Calculated properties

| compound | space group | system | functional | remark | result | expt. |
|---|---|---|---|---|---|---|
| SiO<sub>2</sub> (silica) | Cc | - | LDA | - | formation energy -3.14 eV/atom | formation enthalpy = -907.4 kJ/mol (298.15 K, assessed thermochemical data) |
| NbWMo | Cmcm | - | PET-OMat-S (machine-learned potential) | - | formation energy -0.05 eV/atom | - |
| BaCaSb4 | Pm | - | r2SCAN | - | density of states within about 0.4 eV of the Fermi energy 0.222 states/eV per atom | - |
| rutile GeO2 | P42/mnm | (100) surface, 13.3 Å film | r2SCAN | - | IP 8.75 eV | - |
| MoSSe | - | Cl substituting for Se in a sheet, 25% Cl | PBE | doubtful | work function 3.90 eV | - |
| Au2SO4 | Fddd | sheet, 4 layers | PBE+D3(BJ) | - | cleaving energy 0.33 J/m^2 | - |
| ε-cobalt monosilicide(001) surface | - | 4.4 Å slab | rSCAN | doubtful: it includes the strain energy of another functional's geometry | surface energy σ 2.00 J/m^2 | - |
| La1 O1 S1(110) surface | Cmce | 5.4 Å slab | HSE06@PBE | - | computed electronic band gap 3.22 eV | bulk La1 O1 S1 (Cmce): band gap = 2.56 eV (powder, diffuse reflectance) |